1. BaSc2O4 (space group I4_1/amd): HSE06 hybrid DFT calculated largest E_g near the Fermi energy 4.851 eV, calculated HOMO-LUMO gap 4.851 eV
2. Cs2IrPdO6 (space group P-3m1): HSE12s (remark: not the ground state) calculated largest E_g near the Fermi energy 2.182 eV, calculated HOMO-LUMO gap 2.182 eV, largest atomic spin magnetic moment 1.454 Bohr magnetons
3. Mg2Cd2ZnTe5 (space group I-4m2), point defect V_Zn×, calculated in a cell of 50 atoms: DFT (PBEsol) calculated largest E_g near the Fermi energy 1.317 eV, calculated HOMO-LUMO gap 0.000 eV
4. chalcopyrite AgInS2 (space group I-42d): MS-PBEl calculated largest E_g near the Fermi energy 0.708 eV, calculated HOMO-LUMO gap 0.708 eV [experiment: band gap 1.87 eV (chalcopyrite, 300 K)]
5. Pb2CdS3 (space group P-3m1), point defect Br_S (next to 3 Cd and 3 Pb), 1/27 substitution: HSE06 hybrid DFT calculated largest E_g near the Fermi energy 1.270 eV, calculated HOMO-LUMO gap 0.000 eV
6. ScRhZn4 (space group F-43m): PBEsol+SOC calculated largest E_g near the Fermi energy 0.425 eV, calculated HOMO-LUMO gap 0.425 eV
7. ScGeSb3Te7 (space group P3m1), point defect Si_Sb (site 3 of 3), 1/9 substitution: rVV10 (remark: doubtful: the moment doesn't fit the electron count, so bands are partly filled on this k-mesh) calculated largest E_g near the Fermi energy 0.240 eV, calculated HOMO-LUMO gap 0.000 eV
8. high-pressure clinoenstatite (MgSiO3), point defect C_Si, C doping level: 12.5%: HISS calculated largest E_g near the Fermi energy 8.016 eV, calculated HOMO-LUMO gap 8.016 eV [experiment: undoped MgSiO3 (enstatite, Pbca): band gap 8.8 eV (300 K, normal-incidence specular reflectance)]
9. NaAlP2S6 (space group Fdd2), point defect V_S× (site 2 of 3), calculated in a cell of 40 atoms: DD-RSH-CAM calculated largest E_g near the Fermi energy 3.986 eV, calculated HOMO-LUMO gap 3.986 eV
10. Sr2TeBr2 (space group P-3m1): B3PW91 calculated largest E_g near the Fermi energy 4.158 eV, calculated HOMO-LUMO gap 4.158 eV
11. SnGe2Si3N8 (space group R-3m): GW (G0W0 from HSE06) calculated largest E_g near the Fermi energy 3.634 eV, calculated HOMO-LUMO gap 3.634 eV
12. pyrite-type PdN2, point defect V_Pd×, calculated in a cell of 48 atoms: HISS (remark: doubtful: the k-points may have missed a band edge, or a crossing of bands) calculated largest E_g near the Fermi energy 0.516 eV, calculated HOMO-LUMO gap 0.516 eV
13. ilmenite-type LiNbO3 (space group R-3), Se substituting for Nb, 1 in 8: HSE06 hybrid DFT calculated largest E_g near the Fermi energy 2.519 eV, calculated HOMO-LUMO gap 1.499 eV, cell spin magnetic moment 1 Bohr magnetons, largest atomic spin magnetic moment 0.160 Bohr magnetons [experiment: undoped LiNbO3 (R3c): optical gap 3.81 eV (optical absorption)]
14. Ca2Sn3O8 (space group C2/m), point defect Ta_Sn (site 1 of 2), 1/6 substitution: HSE06 hybrid DFT calculated largest E_g near the Fermi energy 3.879 eV, calculated HOMO-LUMO gap 0.000 eV
15. alpha-PbO2-type SnO2, point defect W_Sn, 1/8 substitution: HSE06 hybrid DFT (remark: doubtful: the moment doesn't fit the electron count, so bands are partly filled on this k-mesh) calculated largest E_g near the Fermi energy 2.797 eV, calculated HOMO-LUMO gap 0.000 eV, cell spin magnetic moment 1.75 Bohr magnetons, largest atomic spin magnetic moment 1.387 Bohr magnetons [experiment: SnO2 (Pbcn): band gap 3.74 eV (film, optical transmission)]
16. AgNCO (space group P2_1/m), point defect V_O×, calculated in a cell of 32 atoms: r2SCAN+D3(BJ) calculated largest E_g near the Fermi energy 2.539 eV, calculated HOMO-LUMO gap 2.539 eV